Calculated properties

When ZrSiN2O (space group Cc, #9) is calculated with PBE (remark: doubtful), the hole effective mass (harmonic mean over directions) is 1.908 m₀.
We ran r²SCAN on LaRhIn5 (space group P4/mmm, #123) and found that its unit cell dimension a is 4.710 Å and its unit-cell parameter c is 7.639 Å. In experiments on it, a = 4.673, c = 7.59 Å (single crystal, single-crystal X-ray diffraction).
We ran PBE+D3(BJ) on a (0001)-oriented surface of low quartz (silica) (12.7-Å-thick slab) and found that its E_vac − E_CBM is 4.1 eV. Experimentally, SiO2 (phase not stated) has an electron affinity of 0.9 eV.
We ran PBE+D3(BJ) on a sheet of InGaSe2 (space group Cm) (2 layers) and found that its mean nearest-neighbour (NN) spacing is 2.514 Å, its thickness between the outermost atoms is 13.32 Å and its average spacing between adjacent layers is 8.167 Å.
We ran LDA on HfCoGa (space group P-62m) (remark: doubtful: it includes the strain energy of another functional's geometry) and found that its E_form is -0.6 eV/atom.
When Ge11Si3 (space group P1) is calculated with r²SCAN, the unit cell dimension a is 3.977 Å, the cell length b is 6.877 Å and the unit-cell parameter c is 11.90 Å.
When Al4As3Sb (space group R3m, #160) is calculated with PBE, the me* is 0.10 m₀.
We ran r²SCAN on Na substituting for Hf in HfTi2C3 (space group P-3m1) (1 in 4) and found that its ΔE_sub is 7.3 eV.